Calculations on tetragonal La3Si2 [#127] (-1.6% biaxial strain in the (001) plane) with r2SCAN meta-GGA yield a V/N of 27.7 Å^3/atom.
With DFT (PBE), we obtain for trigonal CdTe2Zn [#156] a V/N of 32.8 Å^3/atom.
Calculations on trigonal GaN2Sb [#156] with DFT-LDA yield a V/N of 15.2 Å^3/atom.
With PET-OMAD-S (machine-learned potential), we obtain for AgCs2I6In double perovskite a V/N of 40.1 Å^3/atom.
Calculations on trigonal Mo4SeTe7 [#156] with DFT-LDA yield a V/N of 23.9 Å^3/atom.
With MACE-MPA-0 (machine-learned potential), we obtain for monoclinic lanthanum metaborate [#5] a V/N of 12.3 Å^3/atom. When LaB3O6 (C2/c) is measured, the volume is 10.60 Å³/atom (diffraction).
Calculations on orthorhombic GeSi [#44] with DFT (PBEsol) yield a V/N of 21.5 Å^3/atom.
With PET-OMat-S (machine-learned potential), we obtain for trigonal Cr5FeSe3Te3 [#156] (-1% biaxial strain in the (0001) plane) a V/N of 20.6 Å^3/atom.
With optB86b-vdW, we obtain for tetragonal Au2Mn [#139] (+1.6% biaxial strain in the (001) plane) a V/N of 16.6 Å^3/atom.
With DFT (PBE), we obtain for TiPd2Cd [P4/mmm] a V/N of 17.0 Å^3/atom.
With vdW-DF-cx, we obtain for Pb2GaVO6 [P4/mmm] (at 12 GPa) a V/N of 11.0 Å^3/atom.
With r2SCAN meta-GGA, we obtain for orthorhombic S4SnSr2 [#40] (-1% uniaxial strain along [100]) a V/N of 27.3 Å^3/atom. In experiments on unstrained S4SnSr2 (Ama2), the volume is 26.61 Å³/atom (diffraction).
With LAK, we obtain for TaVCN [R3m] a V/N of 10.3 Å^3/atom.
Calculations on orthorhombic CoSiV [#62] (+1% biaxial strain in the (001) plane) with PET-OMAD-S (machine-learned potential) yield a V/N of 11.8 Å^3/atom. Experiment gives unstrained CoSiV (Pnma) a volume of 12.23 Å³/atom (293 K, diffraction).
With vdW-DF, we obtain for LiCl [Pm-3m] a V/N of 18.8 Å^3/atom. Measurements on LiCl (Fm-3m) find a volume of 17.00 Å³/atom (diffraction).
With DFT (PBEsol), we obtain for cubic palladium [#225] a V/N of 14.6 Å^3/atom. In experiments on it, the volume is 14.75 Å³/atom (diffraction).
With rev-vdW-DF2, we obtain for rhombohedral Cd4SeSnTe4 [#160] a V/N of 27.8 Å^3/atom.
Calculations on chalcopyrite CuSe2Tl with DFT (PBE) yield a V/N of 26.7 Å^3/atom. When CuSe2Tl (I-42d) is measured, the volume is 24.81 Å³/atom (diffraction).
With r2SCAN meta-GGA, we obtain for A15 GaNb3 [#223] a V/N of 17.2 Å^3/atom. In the lab, it shows a volume of 17.21 Å³/atom (diffraction).
With DFT (PBE), we obtain for pyrochlore lead pyrotantalate [#227] (at 6 GPa) a V/N of 13.9 Å^3/atom.
With vdW-DF-cx, we obtain for orthorhombic AuCuSn8 [#21] a V/N of 25.0 Å^3/atom.
With r2SCAN meta-GGA, we obtain for rhombohedral GaO3Sc [#167] a V/N of 11.6 Å^3/atom.
Calculations on tetragonal Ba2MnO6Ti [#123] with PET-OMat-S (machine-learned potential) (remark: not the ground state) yield a V/N of 13.0 Å^3/atom.
With DFT (PBE), we obtain for hexagonal HfLa2N2O2 [#187] a V/N of 16.3 Å^3/atom.
Calculations on tetragonal Ge2PbSn [#115] (-0.5% biaxial strain in the (110) plane) with optB86b-vdW yield a V/N of 31.1 Å^3/atom.
With rev-vdW-DF2, we obtain for orthorhombic SSe3Zn4 [#25] (at 4 GPa) a V/N of 18.9 Å^3/atom.
Calculations on cubic Ba3OSi [#221] with DFT (PBE) yield a V/N of 31.9 Å^3/atom.
Calculations on tetragonal GeSb2Se4 [#119] with DFT (PBE) yield a V/N of 26.7 Å^3/atom.
Calculations on SnS [F-43m] with rVV10 yield a V/N of 34.7 Å^3/atom. As measured, SnS (Pnma) has a volume of 24.54 Å³/atom (diffraction).
Calculations on monoclinic Ge2O8SiSn [#12] (-0.5% biaxial strain in the (001) plane) with MS2 yield a V/N of 9.6 Å^3/atom.
Calculations on w-boron nitride [#186] (+3% uniaxial strain along [0001]) with MACE-MPA-0+D3(BJ) (machine-learned potential) yield a V/N of 5.9 Å^3/atom. As measured, unstrained BN (F-43m) has a volume of 5.91 Å³/atom (diffraction).
With DFT (PBE), we obtain for orthorhombic AsGaInP [#24] (-0.5% uniaxial strain along [010]) a V/N of 25.3 Å^3/atom.